Within MACE-MPA-0 (machine-learned potential), Ti incorporated on the Bi sublattice (site 2 of 2) in a sheet of GeBi₂Te₄ (on 1 of 8 sublattice sites) is found to have an energy of substitution of -0.7 eV. When Sb2Se3 (Pnma) is measured, the formation enthalpy is -30.5 kcal/mol (298 K, high-temperature calorimetry). Within PBE+rVV10L, Sb2Se3 [Pnma] (remark: doubtful: it includes the strain energy of another functional's geometry) is found to have a formation energy of -0.3 eV per atom. Within DFT (LDA), a neutral interstitial Cu atom in HfSSe [P3m1, No. 156] (36-atom supercell, referenced to the pure elements) (remark: doubtful: it includes the strain energy of another functional's geometry) is found to have an E_form of 0.6 eV. As measured, PbFCl (P4/nmm) has a band gap of 5.2 eV (single crystal, reflection spectroscopy). Within DFT-HSE06, matlockite PbFCl is found to have a calculated smallest direct gap of 4.628 eV. The (100) surface of Ga2AlP3 [I-4m2] (5.8 Å film) was studied in HSE06@PBE, where its calculated smallest direct gap equals 1.377 eV. Within DFT-PBEsol, a neutral S vacancy (next to 3 Ti) in TiSnS4 [P-3m1] (24-atom cell) (remark: doubtful: the moment doesn't fit the electron count, so bands are partly filled on this k-mesh) is found to have a net spin magnetic moment per cell of 1.879 μB and a largest on-site spin moment of 0.544 μB. Within revTPSS, YAl₂ (yttrium dialuminide) [Fd3̄m, No. 227] is found to have a DOS near EF (about ±0.4 eV) of 0.514 states/eV per atom. Within DFT-PBE, a neutral Ga-site vacancy (site 2 of 2) in defect chalcopyrite cadmium gallium telluride (35-atom simulation cell) is found to have a net spin magnetic moment per cell of 1 μB and a largest on-site spin moment of 0.094 μB. an In₄AlP₃As₂(010) slab [Cm, No. 8] (6.2 Å thick layer) was studied in DFT-PBEsol, where its conduction band minimum below the vacuum level equals 4.7 eV. an YLuN₂(110) slab [P4/mmm, No. 123] (4.7 Å thick layer) was studied in DFT (LDA), where its conduction band minimum below the vacuum level equals 2.7 eV. Within DFT (LDA), Pb₅SnS₄Se₂ [P1, No. 1] is found to have a calculated electronic gap between occupied and empty levels of 0.074 eV. The (11-20) surface of CoAg [P-6m2] (6.7 Å film) was studied in WC (remark: doubtful: it includes the strain energy of another functional's geometry), where its γ_surf equals 1.4 J m⁻². A neutral Na-site vacancy in Suzuki-type Na₆CdCl₈ (30-atom simulation cell) was studied in vdW-DF, where its largest on-site spin moment equals 0.122 μB. Experimentally, Mo3Os (Pm-3n) has a = 4.968 Å. A15 Mo3Os [Pm-3n] was studied in DFT-r2SCAN, where its a equals 4.975 Å. Within DFT-PBEsol, ReCoP [Pnma, No. 62] is found to have an a of 5.579 Å, a unit-cell edge length b of 3.753 Å, a unit-cell edge length c of 6.642 Å, a theoretical density of 13.19 g/cc, an average distance from each atom to its closest neighbor of 2.207 Å and a shortest interatomic distance of 2.147 Å. Within DFT-PBE, Rb₈Se₃S [Pm3̄m, No. 221] is found to have a volume per atom of 43 Å³ per atom. Within PBE+D3, In incorporated on the Sn sublattice (site 2 of 2) in MgCdSn₂O₆ [R3, No. 146] (25% In substitution) is found to have a calculated electronic gap between occupied and empty levels of 0.000 eV. Ti₃AlO₆ [R3, No. 146] was studied in MACE-MPA-0 (machine-learned potential), where its aggregate shear-wave velocity VS equals 3.674 km/s and its Debye characteristic temperature from elastic data equals 569.4 K. Within DFT (LDA), the (010) face of Si₂N₂O (disilicon dinitride oxide) [Cmc2₁, No. 36] (5.5 Å thick layer) is found to have an ionization energy of 6.6 eV. Within DFT-PBE, SnSi [Pmma, No. 51] is found to have a DOS near EF (about ±0.2 eV) of 0.141 states/eV per atom. Within RPBE, a GeSi₅(100) slab [I4̄m2, No. 119] (7.8 Å layer with hydrogen surface passivation) is found to have an ionization energy of 4.7 eV. Within DFT-PBE, a L10 NiPt(110) slab (3.8 Å thick layer) is found to have a DOS near EF (about ±0.2 eV) of 1.585 states/eV per atom, a spin polarization ratio near the Fermi energy of -56.78 % and a largest on-site spin moment of 0.822 μB. A neutral Ge antisite on the Si site (next to 1 Ge, 2 Si and 1 Sn) in Sn₃Si₈Ge [P31m, No. 157] (36-atom supercell, referenced to the pure elements) was studied in DFT-r2SCAN, where its E_form equals -0.1 eV. Within rev-vdW-DF2, a (110) film of Au5Ag (about 8 Å thick ({210} on the underlying cubic axes), with Pt for the outermost Au) is found to have an electron work function of 5.5 eV.